Calculated properties

[DFT-r2SCAN] CuGaTi in Cmcm: atomic volume = 14 Å³/atom
[DFT-r2SCAN] Ag8In4Ga in Pmm2: atomic volume = 20 Å³/atom
[DFT-r2SCAN] CsHSO4 in P21/c: atomic volume = 17 Å³/atom [experimental value: volume = 16.35 Å³/atom (diffraction)]
[DFT-r2SCAN] Y3Pt7Ag2 in R-3m: atomic volume = 19 Å³/atom